Computed values

[PBE] Mg2ZrGeO6 (R3): bulk elastic modulus = 149 GPa
[SevenNet-l3i5 (machine-learned potential)] Ga2AlAs3 (I-4m2): bulk elastic modulus = 62 GPa
[SevenNet-0 (machine-learned potential)] cubic perovskite KFeF3 (remark: not the ground state): bulk elastic modulus = 56 GPa
[rev-vdW-DF2] diamond-cubic Ge (Fd-3m): bulk elastic modulus = 57 GPa; vs observed: bulk modulus 75.8 GPa (diamond cubic)
[PBEsol] Cu2ScAlO4 (P-3m1): bulk elastic modulus = 160 GPa
[PET-OMat-S (machine-learned potential)] Ni6CSi2 (P-62m): bulk elastic modulus = 218 GPa
[MACE-MPA-0 (machine-learned potential)] Ta2NbAl9 (C2/m): bulk elastic modulus = 161 GPa
[SevenNet-l3i5+D3(BJ) (machine-learned potential)] HfPbSi2N4O2 (P1): bulk elastic modulus = 92 GPa